1. In4AlP3Sb2 [Imm2]: HSE theoretical minimum direct energy gap 0.760 eV
2. Sr3Sc2O6 [I4/mmm]: GGA-PBEsol bulk modulus B0 112 GPa
3. Nb2PdTe4 [C2/m]: GGA-PBEsol ΔEf -0.45 eV atom⁻¹
4. Nb9AsO25 [P4/n], +3% uniaxial strain along [110], other dimensions held: HSE (remark: doubtful) electron effective mass m* 1.14 m_e
5. AsSeCl [P2_1/m]: rev-vdW-DF2 extinction coefficient κ (λ = 193 nm) 1.687
6. Sr4Ga6O12S [I-43m]: r²SCAN cell volume per atom 18.7 Å3/atom
7. TiPdAu6 [C2/m], +2% uniaxial strain along [100]: GGA-PBEsol density of states N(E) averaged over approximately EF ± 0.2 eV 0.619 states/eV per atom, strain energy 1.753 meV/atom, uniaxial stress (+ tensile, − compressive) 1.626 GPa
8. CsNbCl3 [P6_3/mmc], constrained to the CsVCl3 lattice: TASK (remark: doubtful: the k-mesh, or the interpolation on it, may be too coarse) density of states N(E) averaged over approximately EF ± 0.2 eV 0.522 states/eV per atom
9. MnFe3PtNi [Pmm2], 2.5 GPa: MACE-MPA-0 (machine-learned potential) cell volume per atom 12.3 Å3/atom
10. Fe2Pd7 [Fmmm], spin-restricted: GGA-PBEsol density of states N(E) averaged over approximately EF ± 0.4 eV 1.925 states/eV per atom
11. bcc Sn [Im-3m]: GGA-PBEsol density of states N(E) averaged over approximately EF ± 0.2 eV 0.572 states/eV per atom, average Fermi velocity 14.98 10⁵ m/s
12. La2SnBr2 [R-3m], -1% isotropic strain within the (0001) plane: r2SCAN+D3(BJ) cell volume per atom 35.5 Å3/atom
13. FeRhPdGa [F-43m]: r²SCAN (remark: doubtful: the cell is unstable against strain in DFT) C11 163.9 GPa, C12 209.5 GPa, C44 64.09 GPa
14. NaNbWO6 [P-42_1m], +0.5% isotropic strain within the (001) plane: DD-RSH-CAM theoretical minimum direct energy gap 4.965 eV
15. CoNiCu3Al5 [Cm]: r²SCAN ΔEf -0.34 eV atom⁻¹
16. O [R-3m], 1.5 GPa: r2SCAN+D3(BJ) absorption edge at α = 10 μm⁻¹ 6.880 eV, optical reflectance for 589 nm light 3.494 %, n(589 nm) 1.460, extinction coefficient κ (λ = 589 nm) 0.000, n(193 nm) 1.901, extinction coefficient κ (λ = 193 nm) 0.006 [lab value: O2 (solid) at ambient pressure: refractive index 1.25 (4 K)]
17. Rb2SrCdSb2 [P-4m2]: r²SCAN cell volume per atom 39.2 Å3/atom
18. Ir3Pd5 [C2/c]: PET-MAD-S 1.6 (machine-learned potential) elastic Debye temperature θD 296.2 K
19. Hf2Ag2ZnF14 [C2/m]: r²SCAN (remark: doubtful) reciprocal of the direction-averaged inverse hole effective mass 1.979 m_e
20. C22H4F8O2 [P-1], 2 GPa: rVV10 theoretical minimum direct energy gap 1.788 eV
21. 1T-HfTe2, -3.6% (0001) biaxial strain, out-of-plane dimension fixed: r²SCAN density of states N(E) averaged over approximately EF ± 0.2 eV 0.256 states/eV per atom, average Fermi velocity 5.269 10⁵ m/s
22. ordered Ga0.5Al0.5Te [P-6m2]: PET-OMAD-S+D3(BJ) (machine-learned potential) GH 17.96 GPa, E_VRH 46.14 GPa, C11 76.81 GPa, C12 24.59 GPa, C13 16.78 GPa, C33 56.61 GPa
23. TiSn3SSe7 [P3m1], 3 GPa: HSE06+D3(BJ) theoretical minimum direct energy gap 0.823 eV
24. Cs2MoI3Br3 [P-3m1], +2% isotropic strain within the (0001) plane: r²SCAN ε⊥ (normal to the (0001) plane) -0.704 %
25. Ca3Ga2O6 [I4/mmm], uniaxial strain ε = -1% along [100]: GGA-PBEsol median optical excitation energy 8.170 eV, strain energy 0.094 meV/atom, uniaxial stress (+ tensile, − compressive) -0.234 GPa
26. V2Pd3 [I4/mmm]: rSCAN density of states N(E) averaged over approximately EF ± 0.2 eV 0.986 states/eV per atom
27. Y2O [P-3m1]: r²SCAN ΔEf -2.01 eV atom⁻¹
28. Sc4CP2 [I4/mmm]: PET-OMat-S (machine-learned potential) GH 51.44 GPa, E_VRH 132.0 GPa, C11 203.2 GPa, C12 26.61 GPa, C13 59.91 GPa, C33 219.5 GPa
29. calcite-type MnCO3, uniaxial strain ε = -2% along [0001]: MACE-MPA-0 (machine-learned potential) cell volume per atom 10.9 Å3/atom [lab value: unstrained MnCO3 (R-3c): volume 10.28 Å³/atom (diffraction)]
30. Sb3Ga4P6As [R3m]: r²SCAN cell volume per atom 25.6 Å3/atom
31. ZrSe2O6 [P-3m1], -1.5% biaxial strain in the (0001) plane: MACE-MPA-0+D3(BJ) (machine-learned potential) strain energy 4.005 meV/atom, mean biaxial stress (tension positive) -2.683 GPa
32. Cd4OS3 [Pmn2_1], uniaxial strain ε = +3% along [100]: GGA-PBEsol cell volume per atom 22.5 Å3/atom